First-principles data

Experimentally, bulk SnS2 (4-layer polytype, P63mc) has a band gap of 2.22 eV (optical absorption). When a sheet of 4H-SnS2 (P63mc) (layer count 2) is calculated with HSEsol, the calculated band gap is 2.18 eV.
In the lab, NbNaO3 (Pbcm) shows a band gap of 3.4 eV (approximate typical value). When NbNaO3 (R3c) is calculated with HSE06@PBE, the calculated band gap is 4.69 eV.
We ran PBE on the NbHfN2(11-20) surface (P-3m1) (thickness t = 7.5 Å) and found that its calculated band gap is 0.00 eV.
We ran HSE03 on HfTiSi2O8 (Immm) and found that its calculated band gap is 2.68 eV.
When a (100) film of Ni2GeSi (about 9 Å thick, with Sn for the outermost Ge) is calculated with LDA, the calculated band gap is 0.00 eV.
We ran PBE on the Zr3CN2(010) surface (Immm) (thickness t = 9.3 Å) and found that its calculated band gap is 0.00 eV.
We ran GW (G0W0 from PBE) on α-AlLiO2 (R-3m) and found that its calculated band gap is 8.91 eV.
We ran r2SCAN+D3(BJ)-ATM on ordered MgSn0.25Ge0.25Si0.5N2 (P1) and found that its calculated band gap is 3.32 eV.